Calculated properties

* SrRu2O6 (No. 193): PBEsol+U computed band gap Eg 0.00 eV [measured: SrRu2O6 (P-31m): band gap 0.4 eV (single crystal, 10 K, Ru L3 RIXS)]
* K2HfHF5 (No. 38), at 4 GPa: hybrid DFT (HSE06) computed band gap Eg 6.76 eV
* Ga4AlB3As8 (No. 25): TASK computed band gap Eg 0.90 eV
* PtNi3Cu3Al (No. 160): mBEEF computed band gap Eg 0.00 eV
* AgCd2AlS4 (No. 121): mTASK computed band gap Eg 3.05 eV
* Al2Ti2O7 (No. 227): hybrid DFT (HSE06) computed band gap Eg 2.00 eV
* PdSn3 (No. 64), (001) in-plane biaxial strain of +0.5%: DFT (r2SCAN) computed band gap Eg 0.00 eV
* W8Al (Immm): DFT (PBEsol) (remark: doubtful: it relaxed to a cell whose proportions differ from the given one's by over 8%) computed band gap Eg 0.00 eV
* Mg2B3 (No. 12): DFT (r2SCAN) computed band gap Eg 0.00 eV
* ZrNi2Si2 (I4/mmm), -2% biaxial strain in the (100) plane: hybrid DFT (HSE06) computed band gap Eg 0.00 eV
* VTaCTe2 (No. 156): PBEsol+DMFT computed band gap Eg 0.00 eV
* AgZn2AlSe4 (No. 6): hybrid DFT (HSE06) computed band gap Eg 1.16 eV
* SrMg2Zn2 (I4/mmm): hybrid DFT (HSE06) computed band gap Eg 0.00 eV
* 4H hexagonal silver, +1% axial strain in the [11-20] direction: OFR2 computed band gap Eg 0.00 eV [measured: unstrained Ag (Fm-3m): band gap 0 eV (a metal, no gap)]
* ScPb2TaO6 (No. 87), at 6 GPa: hybrid DFT (HSE06) computed band gap Eg 3.36 eV
* Ag3HfF7 (No. 8): hybrid DFT (HSE06) computed band gap Eg 3.46 eV